DFT results

[r²SCAN] Ga1 In1 P2 (Cm), at a pressure of 2 GPa: calculated band gap = 1.72 eV; vs experimental value: Ga1 In1 P2 (alloy, F-43m) at ambient pressure: band gap = 1.9 eV (295 K)
[MACE-MPA-0 (machine-learned potential)] B4 In1 N5 (R3m) (remark: doubtful: it relaxed to a cell whose proportions differ from the given one's by over 8%): volume = 7.6 Å³/atom
[HSEsol] As1 F1 Mg1 Zn1 (P3m1), at a pressure of 6 GPa: calculated smallest direct gap = 2.143 eV
[HSE06@PBE] Cd1 I2, two-dimensional (2D) nanosheet, both in-plane lattice constants changed by +1.5%: ionization energy = 6.95 eV
[PBE] Cr1 Ge4 Mn3 (R3), ε_[0001] = -3.6%, uniaxial: volume = 13.3 Å³/atom
[GW (G0W0 from PBE)] Ga2AsCl (Pmn21): calculated band gap = 1.51 eV
[r²SCAN] Ag1 Ge1 La3 S7 (P63), +2% equibiaxial strain in (0001), other strain components zero: hole mass (harmonic mean over directions) = 1.140 m_e, energy relative to the unstrained cell = 7.746 meV/atom, mean in-plane stress, positive in tension = 2.655 GPa
[PET-OMat-S (machine-learned potential)] Fe2CoPt2Cu3 (Pmm2): lowest optical phonon at the zone centre (negative if imaginary) = 93.25 cm⁻¹
[PBE] Mg1 Mn1 Sc4 Se8 (F-43m): largest spin moment on one atom = 4.326 μB
[PBE+U] Ca1 Eu2 Zn8 (Immm): largest spin moment on one atom = 6.750 μB
[PBE] Ag1 Au2 (Cmcm), under biaxial strain of +1% in the (001) plane: lattice constant a = 4.214 Å, lattice constant b = 12.49 Å, lattice constant c = 4.094 Å, density = 15.47 g/cm³, mean distance to the nearest neighbour = 2.916 Å, shortest distance from Ag to its first shell of neighbours = 2.922 Å
[PBE] IrPdNi2Si4 (Pm): volume = 13.6 Å³/atom
[PBE] Al1 As4 B1 Ga2 (Pm), ε_[100] = +0.75%, uniaxial: mean electron mass = 0.20 m_e
[PBE] Hf1 Si8 Ta2 Ti1 (Pm): density of states within about 0.4 eV of the Fermi level = 0.420 states/eV per atom
[EAM (force field)] Co1 Pd1 (Pm-3m): volume = 13.1 Å³/atom
[LDA] Fe1 Te1 (Cmme), under biaxial strain of -2.4% in the (001) plane: density of states within about 0.4 eV of the Fermi level = 0.843 states/eV per atom, largest spin moment on one atom = 1.744 μB; vs experimental value: unstrained Fe1 Te1 (P4/nmm): ordered moment = 2 μB (for Fe, approximate, slightly off-stoichiometric)
[r2SCAN+D4] Sb (R-3m) (remark: doubtful): density of states within about 0.4 eV of the Fermi level = 0.406 states/eV per atom, energy relative to the R-3m structure = 9.17 meV/atom
[r²SCAN] Ge7 Si1 (Cm), under biaxial strain of -1% in the (010) plane: volume = 22.1 Å³/atom
[PBE+U] PbFe2TiO6 (R3): net moment = 0.00 μB/atom
[TPSS] N1 Ta1 Ti1 (Cmmm): density of states within about 0.2 eV of the Fermi level = 0.546 states/eV per atom
[PBE] K1 Lu1 S2 (R-3m): calculated smallest direct gap = 3.246 eV
[PBEsol] Co1 Cu1 Ni2 (P2/m), ε_[010] = -1.6%, uniaxial: volume = 10.5 Å³/atom
[r²SCAN] hexagonal Ni2P (remark: doubtful: it includes the strain energy of another functional's geometry): energy of formation = -0.47 eV/atom; vs experimental value: formation enthalpy = -44 kcal/mol (298 K)
[PBEsol] N1 Nb1 O1 (I41md), under biaxial strain of +3% in the (001) plane: energy relative to the unstrained cell = 24.71 meV/atom, mean in-plane stress, positive in tension = 10.34 GPa